{"compound": "CsYIn2I4Br2", "space_group": "P1, triclinic", "method": "PBEsol", "maximum first-shell bond length around indium [Å]": 3.447}
{"compound": "Ga3AlPBi3", "space_group": "Amm2, orthorhombic", "method": "HSE06", "formation energy per atom [eV atom⁻¹]": -0.06}
{"compound": "2H-SiC", "space_group": "P63mc, hexagonal", "system": "+0.8% uniaxial strain along [1-100]", "method": "r2SCAN", "V/N [Å³/atom]": 10.4, "experiment": "unstrained SiC (P63mc): volume 10.34 Å³/atom (diffraction)"}
{"compound": "Al2B2P3As", "space_group": "P3m1", "system": "+3% shear strain between [0001] and [11-20]", "method": "BEEF-vdW", "remark": "doubtful: the gap is so narrow that the bands may be crossed or inverted", "calculated E_g [eV]": 0.13}
{"compound": "Zr4CN3", "space_group": "Pm-3m, cubic", "method": "HSE06", "calculated E_g [eV]": 0.00}
{"compound": "BaCa2LaCu", "space_group": "P4/mmm, tetragonal", "method": "PBEsol", "elastic modulus C33 [GPa]": 51.81, "elastic modulus C44 [GPa]": 13.99, "direction-averaged Drude plasma frequency [eV]": 2.374, "basal-plane Drude plasma energy ħω_p [eV]": 2.181, "Drude plasma frequency for light polarized along c [eV]": 2.719, "ρ_0λ averaged over transport directions [10⁻¹⁶ Ω m²]": 23.63}
{"compound": "NbCo2Zn", "space_group": "Fm-3m, cubic", "system": "+2.4% biaxial strain in the (001) plane, other dimensions held", "method": "HSE06", "magnetic moment per atom [Bohr magnetons per atom]": 0.80}
{"compound": "LuAg2", "space_group": "I4/mmm, tetragonal", "method": "rVV10", "V/N [Å³/atom]": 20.9}
{"compound": "m-HfO2", "system": "+1.12% shear strain between [001] and [010]", "method": "PBE0-1/3", "calculated minimum vertical band gap [eV]": 7.258, "experiment": "unstrained HfO2 (monoclinic, P21/c): smallest direct gap 5.61 eV (powder, 300 K, diffuse reflectance)"}
{"compound": "wurtzite AlP", "space_group": "P63mc, hexagonal", "system": "at 1 GPa", "method": "r2SCAN", "relative change in volume ΔV/V_0 [%]": -1.070}
{"compound": "KTaO3", "space_group": "Cmmm, orthorhombic", "method": "r2SCAN", "energy relative to the Pm-3m phase [meV per atom]": 40.40}
{"compound": "ordered Ba0.5Sr0.5PbO3", "space_group": "Imm2, orthorhombic", "method": "PBEsol", "lowest zone-center optical phonon frequency (negative if imaginary) [cm^-1]": -74.50}
{"compound": "ordered BeSnP1.5As0.5", "space_group": "C2, monoclinic", "system": "-2.4% biaxial strain in the (001) plane", "method": "PBEsol", "remark": "doubtful", "static ε_r": 13.7}
{"compound": "Sr3Se2Te", "space_group": "P-3m1, trigonal", "method": "LDA", "K_0 [GPa]": 46}
{"compound": "Bi2O2S", "space_group": "P-3m1, trigonal", "method": "PBEsol", "calculated E_g [eV]": 1.62}
{"compound": "BeS", "space_group": "P42/mnm", "system": "+3% biaxial strain in the (001) plane", "method": "HSE06", "calculated minimum vertical band gap [eV]": 5.141}
{"compound": "Mg6SnPbNF", "space_group": "F-43m, cubic", "method": "LDA", "remark": "doubtful: it includes the strain energy of another functional's geometry", "formation energy per atom [eV atom⁻¹]": -0.82}
{"compound": "BaSr4O5", "space_group": "C2/m", "method": "LDA", "remark": "doubtful", "effective mass of electrons [m_0]": 0.49}
{"compound": "RuPtAgAl", "space_group": "F-43m", "method": "SCAN", "N(E) within ~0.2 eV of E_F [states/eV per atom]": 0.890, "average band velocity magnitude at E_F [10⁵ m/s]": 3.737}
{"compound": "In2GaAl2As5", "space_group": "I-4m2", "method": "SevenNet-l3i5 (machine-learned potential)", "K_0 [GPa]": 57}
{"compound": "Cs3TaO2S2", "space_group": "Imm2, orthorhombic", "system": "at 1.5 GPa", "method": "r2SCAN", "lowest zone-center optical phonon frequency (negative if imaginary) [cm^-1]": -72.51, "mean electronic dielectric constant ε_∞": 3.113, "n_avg (long-wavelength limit, mean over directions)": 1.764}
{"compound": "In2Al3As3Bi2", "space_group": "R3m, rhombohedral", "method": "PBEsol", "formation energy per atom [eV atom⁻¹]": -0.08}
{"compound": "Mg2RuGa3", "space_group": "R-3m, rhombohedral", "system": "-1% biaxial strain in the (0001) plane", "method": "PBEsol", "lowest zone-center optical phonon frequency (negative if imaginary) [cm^-1]": 51.74}
{"compound": "ZrO2", "space_group": "P42/nmc", "system": "+1% uniaxial strain along [001]", "method": "PBEsol", "remark": "without LO-TO splitting", "maximum zone-center phonon frequency (no LO-TO splitting) [cm^-1]": 636, "experiment": "unstrained ZrO2 (tetragonal, P42/nmc): highest zone-centre phonon 648 cm⁻¹ (powder, Raman spectroscopy)"}